Within MACE-MPA-0 (machine-learned potential), Si3N2O3 (space group Cmc21, #36) (remark: without LO-TO splitting) is found to have a top optical phonon of 1007 cm⁻¹. GeSSe (space group P3m1, #156) was studied in PBE+D3(BJ), where its bulk modulus equals 40 GPa. Zn2SSe (space group P-4m2, #115) (+3% (001) biaxial strain) was studied in DFT (PBE), where its lowest optical phonon at the zone centre (negative if imaginary) equals 83.40 cm⁻¹, its mean electronic relative permittivity equals 6.707 and its long-wavelength refractive index (mean over directions) equals 2.590. Within PBEsol+SOC, a sheet of ZrSeTe (+1.6% uniaxial strain in its plane, at right angles to a shortest lattice vector) is found to have a work function of 4.9 eV. BaLi2S2 (space group P-3m1, #164) was studied in DFT (PBEsol), where its lowest optical phonon at the zone centre (negative if imaginary) equals 128.2 cm⁻¹, its mean electronic relative permittivity equals 4.615, its long-wavelength refractive index (mean over directions) equals 2.148 and its birefringence (extraordinary less ordinary index) equals -0.011. Within DFT (PBE), Cd2BiBr (space group P-6m2, #187) is found to have a density of 6.984 g/cm³, a mean distance to the nearest neighbour of 3.094 Å, a lattice constant a of 4.310 Å, a lattice constant c of 7.591 Å and a mean distance from the Cd site to its 7 nearest neighbours of 3.192 Å. Within PBE+D3(BJ), 2H-tungsten diselenide (-1.2% (0001) biaxial strain) is found to have a lowest optical phonon at the zone centre (negative if imaginary) of 27.04 cm⁻¹. ZrCo6Ge6 (space group P6/mmm, #191) (-1.6% (11-20) biaxial strain) was studied in PET-OMAD-S (machine-learned potential), where its energy relative to the unstrained cell equals 8.332 meV/atom and its mean in-plane stress, positive in tension equals -6.725 GPa. Within PET-OMat-S (machine-learned potential), W4Cr2CN (space group P-3m1, #164) (remark: without LO-TO splitting) is found to have a top optical phonon of 658 cm⁻¹. Within PET-OMAD-S (machine-learned potential), Ti4CoAlN2 (space group P-6m2, #187) (-1.5% axial strain in the [0001] direction) is found to have a volume of 12 Å³ per atom. Within PET-OMAD-S (machine-learned potential), CuAu-ordered AlGaN2 is found to have a volume of 11 Å³ per atom. Within LAK, Sr2TaSnO6 (space group P4/mmm) is found to have a density of states within about 0.2 eV of the Fermi level of 0.218 states/eV per atom. Within r2SCAN meta-GGA, nickel stannate (space group R-3, #148) is found to have a volume of 11 Å³ per atom. Within DFT (PBEsol), diplatinum silicide (space group P63/mmc, #194) (P = 6 GPa) is found to have a density of states within about 0.2 eV of the Fermi level of 0.424 states/eV per atom. Within MACE-MPA-0 (machine-learned potential), Zn4AlVO8 (space group P2/m) (+2.4% uniaxial strain along [001]) is found to have an energy relative to the unstrained cell of 3.375 meV/atom and a uniaxial stress, positive in tension of 4.261 GPa. Within r2SCAN+rVV10, PbCdSeTe (space group P3m1, #156) is found to have a mean electron mass of 0.35 electron masses. Within SevenNet-0 (machine-learned potential), KFeSe2 (space group C2/c, #15) (-1.5% (001) biaxial strain) is found to have a volume of 28 Å³ per atom. L10 CoPt (space group P4/mmm) was studied in LAK, where its volume equals 14 Å³ per atom. In the lab, it shows a volume of 13.34 Å³/atom (diffraction). FeCoB (space group Fmmm) was studied in DFT (PBEsol), where its density of states within about 0.2 eV of the Fermi level equals 0.823 states/eV per atom, its spin polarisation near the Fermi level equals -19.56 % and its largest spin moment on one atom equals 1.771 μB. AgGaOS (space group Pmm2) (-2.4% biaxial strain in the (010) plane) was studied in DFT (PBEsol), where its density of states within about 0.2 eV of the Fermi level equals 0.127 states/eV per atom, its energy relative to the unstrained cell equals 10.24 meV/atom and its mean in-plane stress, positive in tension equals -3.918 GPa. Within WC, gamma-titanium monohydride (space group P42/mmc, #131) is found to have a lowest optical phonon at the zone centre (negative if imaginary) of 206.0 cm⁻¹. Within PET-OMat-S (machine-learned potential), NaTiNBr (space group R3m) (remark: without LO-TO splitting) is found to have a top optical phonon of 401 cm⁻¹. CoAgAl2 (space group P4/mmm, #123) was studied in DFT (PBEsol), where its volume equals 14 Å³ per atom. Within PW91, LuYZrTa (space group Pmm2, #25) (P = 4 GPa) is found to have a density of states within about 0.2 eV of the Fermi level of 0.977 states/eV per atom and a mean Fermi velocity of 2.559 10⁵ m/s.